First-principles data

## cubic rubidium hexafluorogermanate
r2SCAN results
formation enthalpy: -3.00 eV/atom

## indium selenoiodide (space group Pnnm, No. 58)
HSE06+D3 results
formation enthalpy: -0.59 eV/atom

## zinc-blende gallium antimonide (space group F-43m, No. 216)
r2SCAN results
formation enthalpy: -0.23 eV/atom
lab value: formation enthalpy = -45.91 kJ/mol (298 K, tin solution calorimetry)

## Li<sub>2</sub>In<sub>3</sub> (space group R-3m, No. 166)
r2SCAN results
formation enthalpy: -0.22 eV/atom

## Pt<sub>3</sub>HgIn<sub>2</sub> (space group P-6m2, No. 187)
r2SCAN+rVV10 results
formation enthalpy: -0.44 eV/atom

## La<sub>4</sub>Th (space group R-3m, No. 166)
r2SCAN+rVV10 results
formation enthalpy: 0.01 eV/atom

## CsPt<sub>4</sub>Si<sub>4</sub> (space group I4/m, No. 87)
r2SCAN+rVV10 results
formation enthalpy: -0.66 eV/atom

## K2OsONI5 (space group Pnma)
r2SCAN+rVV10 results
formation enthalpy: -0.79 eV/atom

## CdTaS<sub>2</sub> (space group P6<sub>3</sub>/mmc, No. 194)
r2SCAN+rVV10 results
formation enthalpy: -0.94 eV/atom

## Ba<sub>3</sub>Hg<sub>4</sub>Te (space group R-3m, No. 166)
r2SCAN results
formation enthalpy: -0.93 eV/atom

## Li2CuSi (space group F-43m)
r2SCAN results
formation enthalpy: -0.28 eV/atom

## VGa<sub>3</sub> (space group I4/mmm, No. 139)
PBE results
formation enthalpy: -0.16 eV/atom

## Tl<sub>3</sub>SeI (space group Cmcm, No. 63)
r2SCAN+rVV10 results
formation enthalpy: -0.48 eV/atom

## GaBN<sub>2</sub> (space group I-42d, No. 122)
HSE06 results
formation enthalpy: -0.71 eV/atom

## BiKP2S6 (space group #7)
r2SCAN+rVV10 results
formation enthalpy: -0.61 eV/atom

## RbSrBi<sub>2</sub>O<sub>6</sub> (space group P4/mmm, No. 123)
r2SCAN results
formation enthalpy: -1.64 eV/atom

## L21 Mn<sub>2</sub>CrAl
PBE results
formation enthalpy: -0.14 eV/atom

## half-Heusler MgNiSb
PBEsol results
formation enthalpy: -0.42 eV/atom

## AgTe (space group P2<sub>1</sub>/c, No. 14)
r2SCAN+rVV10 results
formation enthalpy: -0.02 eV/atom

## La<sub>2</sub>I<sub>3</sub>Cl<sub>3</sub> (space group P-6, No. 174)
HSE06+D3 results
formation enthalpy: -2.25 eV/atom

## LuCuO<sub>2</sub> (space group R-3m, No. 166)
r2SCAN results
formation enthalpy: -2.57 eV/atom

## rock-salt thorium mononitride
PBE results
formation enthalpy: -1.54 eV/atom
lab value: formation enthalpy = -90.6 kcal/mol (298 K, derived using literature Th3N4 formation enthalpy and assumed heat capacity change, N2 equilibrium pressure)

## AuZrN2 (space group P63/mmc)
r2SCAN results
formation enthalpy: -0.56 eV/atom

## FeCu<sub>2</sub>Be<sub>3</sub> (space group P4/mmm, No. 123)
r2SCAN results
formation enthalpy: -0.09 eV/atom

## TbCdBiTe (space group P3m1, No. 156)
r2SCAN results
formation enthalpy: -0.83 eV/atom

## B<sub>2</sub>P<sub>2</sub>O<sub>7</sub>F<sub>2</sub> (space group P2<sub>1</sub>2<sub>1</sub>2, No. 18)
r2SCAN results
formation enthalpy: -2.50 eV/atom

## SnBrCl (space group P3m1, No. 156)
r2SCAN results
formation enthalpy: -0.93 eV/atom

## Cs2ZrSnTe4 (space group Ama2)
r2SCAN+rVV10 results
formation enthalpy: -0.95 eV/atom

## AgI<sub>3</sub> (space group C2, No. 5)
r2SCAN+rVV10 results
formation enthalpy: -0.12 eV/atom

## AlSi<sub>2</sub>P (space group Pmm2, No. 25)
r2SCAN results
formation enthalpy: -0.31 eV/atom

## strontium trisulfide (space group P4bm, No. 100)
r2SCAN results
formation enthalpy: -1.16 eV/atom

## Li2ZrSi2 (space group I4/mmm)
PBE results
formation enthalpy: -0.41 eV/atom